Computed values

1. FeZn6 (Fm-3m), without spin polarization: r2SCAN lattice constant a 7.341 Å, density 7.523 g/cm³, mean distance to the nearest neighbour 2.596 Å
2. VCrMnGe (F-43m), -1.2% uniaxial strain along [110]: WC (remark: doubtful: differences from other cells or methods may come from unequal k-meshes, smearings or other settings) net moment 0.5 μB per atom
3. CsRb2I3Br6 (C2/m): r2SCAN mean electron mass 0.91 electron masses
4. BaTl2Se2O8 (R-3m): r2SCAN (remark: doubtful: two programs disagree under PBEsol) hole mass (harmonic mean over directions) 2.517 m_e
5. PdNSe2F6 (Cmmm): rev-vdW-DF2 volume 16 Å³ per atom
6. MnCo3Ga2 (P-3m1), +2.4% [1-100] uniaxial strain: MACE-MPA-0 (machine-learned potential) energy relative to the unstrained cell 4.565 meV/atom, uniaxial stress, positive in tension 4.911 GPa
7. Co3Pt5 (P4/mmm): PET-OMat-S (machine-learned potential) lowest optical phonon at the zone centre (negative if imaginary) 48.77 cm⁻¹
8. NaLiRaSnSe4 (I-4): mBJ calculated smallest direct gap 2.810 eV
9. PSeCl (P21/m), at the lattice parameters of AsSeCl: HSEsol calculated band gap 1.1 eV
10. NaIn4I5 (R-3m), +3.6% (0001) biaxial strain, out-of-plane dimension fixed: r2SCAN+rVV10 energy relative to the unstrained cell 10.45 meV/atom, mean in-plane stress, positive in tension 1.097 GPa
11. Cu2MnGeS4 (I-42m), biaxially strained by -1% in the (001) plane: r2SCAN largest spin moment on one atom 4.309 μB, median energy of the optical transitions 4.912 eV, energy relative to the unstrained cell 1.101 meV/atom, mean in-plane stress, positive in tension -0.977 GPa [experiment: unstrained Cu2MnGeS4 (Pmn21): ordered moment = 4.3 μB (for Mn, neutron diffraction)]
12. PbHfSiO5 (C2/c): TASK hole mass (harmonic mean over directions) 1.293 m_e
13. CdHg4Se2Te3 (C2/m): r2SCAN lattice constant a 13.98 Å, lattice constant b 4.160 Å, lattice constant c 10.38 Å, density 9.028 g/cm³, mean distance to the nearest neighbour 2.896 Å, β of the conventional cell 117.5 °
14. Nb3W2Mo4 (P-3m1): HSE06 volume 16 Å³ per atom
15. LaFe3O4 (Pm-3n): SevenNet-0 (machine-learned potential) volume 13 Å³ per atom
16. hexagonal close-packed Kr: r2SCAN+D3(BJ) volume 46 Å³ per atom
17. CaZn (Cmcm): PBEsol energy of formation -0.2 eV per atom
18. HfMnCoSn (F-43m): LDA density of states within about 0.2 eV of the Fermi level 0.283 states/eV per atom, mean Fermi velocity 1.654 10⁵ m/s
19. CdPbHg4Zn2Te8 (Cm): PBEsol volume 33 Å³ per atom
20. Ni3Au (P63/mmc), at the lattice parameters of Ni3In: PBEsol+SOC net moment 0.4 μB per atom [experiment: unstrained Ni0.75Au0.25 (alloy, Fm-3m): saturation moment per atom = 0.32 μB (quenched solid solution, from saturation magnetisation extrapolated to 0 K)]
21. NaNCO (R3m), +2.4% (0001) biaxial strain, out-of-plane dimension fixed: LDA hole mass (harmonic mean over directions) 2.224 m_e, energy relative to the unstrained cell 2.941 meV/atom, mean in-plane stress, positive in tension 1.429 GPa
22. ordered AlP0.875As0.125 (Fmm2): RS-DDH calculated band gap 2.2 eV
23. Mg2ZnCdO4 (P-1): SevenNet-0 (machine-learned potential) volume 11 Å³ per atom
24. GaAl3BN5 (R3m): HSE06 calculated band gap 3.8 eV